Crystal & Symmetry & Case & Functional & Remark & Result & measured \\
\hline
ZnMg₃S₃Se & R3m & on the lattice of CdMg3S3Se & r2SCAN & - & lowest zone-center optical phonon frequency (negative if imaginary) 48.18 cm^-1; mean high-frequency relative permittivity 4.281; zero-frequency electronic refractive index (directional average) 2.069; ne − no -0.031 & - \\
ScAlO3 & P21/m & - & PBEsol & - & ΘD (elastic) 677.9 K & - \\
scheelite-type ScVO₄ & I4₁/a & +2% biaxial strain in the (110) plane, other dimensions held & PBEsol & - & total (electronic + ionic) dielectric constant 26.7 & - \\
MgCdSc8Zr2 & I4/mmm & +1.6% biaxial strain in the (110) plane, other dimensions held & SCAN+rVV10 & - & DOS within ~0.4 eV of EF 1.377 states/eV per atom & - \\
InAl₅N₄P₂ & R3 & - & rev-vdW-DF2 & doubtful: it includes the strain energy of another functional's geometry & formation energy -0.84 eV atom⁻¹ & - \\
Nb₂Ir₃Pt₃ & Fmmm & - & r2SCAN-L & - & cell volume per atom 15.5 Å³ per atom & - \\
Bi₂S₂Se & Immm & - & optB88-vdW & - & directionally averaged hole effective mass (harmonic mean) 0.373 m₀ & - \\
Al2Tl2SSe3 & P3m1 & - & PET-OMAD-S (machine-learned potential) & - & lowest zone-center optical phonon frequency (negative if imaginary) 31.41 cm^-1 & - \\
Pt3Ag2Cu & P-3m1 & - & r2SCAN & - & cell volume per atom 15.2 Å³ per atom & - \\
MgAl₂Se₄ & Fd3̄m & - & PBEsol & - & cell volume per atom 22.1 Å³ per atom & - \\
HfZrPt₂Ga₄ & Amm2 & at 16 GPa & r2SCAN+rVV10 & - & calculated band gap 0.00 eV & - \\
Ti₃Rh₅ & P4/mmm & - & SevenNet-l3i5 (machine-learned potential) & doubtful: it relaxed to a cell whose proportions differ from the given one's by over 8% & polycrystalline shear modulus in the Voigt-Reuss-Hill approximation 37.42 GPa; Young's modulus (Voigt–Reuss–Hill average) 103.7 GPa; C11 177.8 GPa; C12 120.2 GPa; C13 146.2 GPa; C33 196.8 GPa & - \\
HfTi2Ag3 & P4/mmm & on the lattice of HfTi2Zn3 & r2SCAN & - & net magnetic moment μ 0.50 μB/atom & - \\
CoPSe & P2₁3 & on the lattice of RhPSe & OFR2 & - & calculated smallest valence-to-conduction band gap at the same k-point 1.122 eV & - \\
Ca₂GeSi & Amm2 & - & r2SCAN & - & formation energy -0.68 eV atom⁻¹ & - \\
MnP-type PtGe & Pnma & +0.75% biaxial strain in the (100) plane & r2SCAN & - & cell volume per atom 16.5 Å³ per atom & unstrained PtGe (Pnma): volume = 16.08 Å³/atom (diffraction) \\